DFT results

Q: What does PW91 give for Sc2MnS4 in #227 (+1.6% uniaxial strain along [001])?
A: The magnetic moment per atom is 0.71 μ_B/atom.

Task: estimate the MACE-MPA-0 (machine-learned potential) result for Sc3GaAlN5 in #160.
Answer: wavenumber of the lowest-lying optical phonon at the Brillouin zone centre (negative if imaginary) 95.52 cm-1

Q: What does GGA-PBE give for PdPtSe2 in #164?
A: The elastic stiffness constant C33 is 156.4 GPa, the elastic stiffness constant C44 is 5.63 GPa, the Poisson's ratio (Hill) is 0.458, the longitudinal wave speed c_L in a polycrystal is 3.570 km/s, the aggregate shear-wave velocity V_S is 0.994 km/s and the Debye characteristic temperature from elastic data is 126.1 K.

Q: What does GGA-PBEsol give for LaFe3B4O12 in #155 (-0.75% biaxial strain in the (0001) plane) (remark: not the ground state; doubtful)?
A: The m_h* (harmonic average over directions) is 3.234 m0.

Q: What does WC give for PtCu4 in R-3m (+1.5% biaxial strain in the (0001) plane, other dimensions held)?
A: The average DOS within approximately ±0.2 eV of the Fermi level is 0.338 states/eV per atom, the strain energy E_s is 7.900 meV per atom and the average in-plane stress (σ_xx + σ_yy)/2 (tensile > 0) is 6.321 GPa.

Task: estimate the Tersoff (force field) result for GeSi3 in #44 (remark: without LO-TO splitting).
Answer: ω_max(Γ) 523 cm-1
As measured, Si0.75Ge0.25 (diamond-type random alloy, Fd-3m) has a highest zone-centre phonon of 502 cm⁻¹ (film, 300 K, Raman scattering).

Q: What does GGA-PBEsol give for LiBiO3 (lithium bismuthate) in #12?
A: The electron effective mass m* is 0.37 m0.

Q: What does GGA-PBEsol give for Ba (barium) in #229?
A: The B_0 is 9 GPa.
When it is measured, the bulk modulus is 10.5 GPa (isothermal).

Q: What does GGA-PBEsol give for NiPd in #129?
A: The average DOS within approximately ±0.2 eV of the Fermi level is 1.389 states/eV per atom, the avg. Fermi velocity v_F is 2.673 10⁵ m/s, the spin polarisation near the Fermi level is -65.12 %, the Voigt–Reuss–Hill shear modulus is 78.12 GPa, the Hill Young's modulus E_H is 208.5 GPa and the elastic stiffness constant C11 is 317.1 GPa.

Q: What does HSE06@PBE give for Sr2ZrHfO6 in #87?
A: The calculated bandgap is 5.63 eV.

Q: What does HSE06@PBE give for SnCSi2O8 in #156 (at 4.5 GPa)?
A: The calculated minimum direct band gap is 5.016 eV.

Q: What does GGA-PBE give for a nanosheet of HfPtSe2Te2?
A: The mean NN distance is 2.622 Å, the distance between the outermost atomic planes is 3.562 Å, the cell parameter a is 3.875 Å, the cell length b is 6.373 Å and the mean bond length between the Pt site and its 6 nearest neighbours is 2.670 Å.

Task: estimate the EAM (force field) result for TiMo in #65 (-1.6% uniaxial strain along [010]) (remark: doubtful: it relaxed to a cell whose proportions differ from the given one's by over 8%; without LO-TO splitting).
Answer: ω_max(Γ) 294 cm-1

Task: estimate the LAK result for a sheet of HfTe5 (remark: doubtful: it includes the strain energy of another functional's geometry).
Answer: E_f -0.35 eV per atom

Q: What does GGA-PBE give for In3O4 in Fd-3m?
A: The average DOS within approximately ±0.4 eV of the Fermi level is 0.187 states/eV per atom, the Voigt–Reuss–Hill shear modulus is 35.71 GPa, the Hill Young's modulus E_H is 97.56 GPa, the Poisson's ratio (Hill) is 0.366, the longitudinal wave speed c_L in a polycrystal is 5.072 km/s and the aggregate shear-wave velocity V_S is 2.333 km/s.

Q: What does GGA-PBEsol give for tetragonal zirconia?
A: The crystallographic density D_x is 6.145 g/cm³, the cell parameter a is 3.587 Å and the unit-cell edge length c is 5.176 Å.
In the lab, ZrO2 (P42/nmc) shows a density of 6.1 g/cm³ (tetragonal, theoretical density) and a = 5.11 Å (tetragonal, face-centred fluorite-type cell).